{"formula": "4H-SiC", "sg": "P63mc", "case": "+1% biaxial strain in the (11-20) plane", "xc": "EDIP (force field)", "average volume per atom [Å³ per atom]": 11, "measured": "unstrained SiC (24-layer polytype, R3m): volume 10.37 Å³/atom (diffraction)"}
{"formula": "beta′-ZnAg", "xc": "DFT (r2SCAN)", "average volume per atom [Å³ per atom]": 16, "measured": "volume 15.72 Å³/atom (diffraction)"}
{"formula": "TiSSe", "sg": "No. 187", "xc": "GFN1-xTB (tight binding)", "remark": "doubtful: it relaxed to a cell whose proportions differ from the given one's by over 8%", "average volume per atom [Å³ per atom]": 18}
{"formula": "ordered InTe0.5S0.5", "sg": "No. 166", "case": "pressure: 4 GPa", "xc": "PET-OMAD-S (machine-learned potential)", "average volume per atom [Å³ per atom]": 24}
{"formula": "ordered In0.25Ga0.25Al0.5Sb", "sg": "No. 25", "case": "pressure: 4 GPa", "xc": "PET-OMAD-S (machine-learned potential)", "average volume per atom [Å³ per atom]": 28}
{"formula": "fluorite-type SrCl2", "xc": "DFT-PBE", "average volume per atom [Å³ per atom]": 29, "measured": "volume 28.23 Å³/atom (diffraction)"}
{"formula": "Al2ScYN4", "sg": "No. 166", "xc": "PET-OMAD-S (machine-learned potential)", "average volume per atom [Å³ per atom]": 10}
{"formula": "SnSb", "sg": "P-6m2", "xc": "PET-OMAD-S (machine-learned potential)", "average volume per atom [Å³ per atom]": 26, "measured": "SnSb (Fm-3m): volume 28.79 Å³/atom (diffraction)"}
{"formula": "Os4LaSb12", "sg": "No. 204", "case": "pressure: 6 GPa", "xc": "DFT-PBE", "average volume per atom [Å³ per atom]": 23}
{"formula": "TaInO2", "sg": "No. 166", "case": "pressure: 15 GPa", "xc": "DFT-PBEsol", "average volume per atom [Å³ per atom]": 12}
{"formula": "monoclinic HfO2", "sg": "P21/c", "case": "+3% uniaxial strain along [100]", "xc": "DFT-PBE", "average volume per atom [Å³ per atom]": 12, "measured": "unstrained HfO2 (P21/c): volume 11.53 Å³/atom (diffraction)"}
{"formula": "ordered W0.5Mo0.5", "sg": "No. 67", "xc": "DFT-PBEsol", "average volume per atom [Å³ per atom]": 16}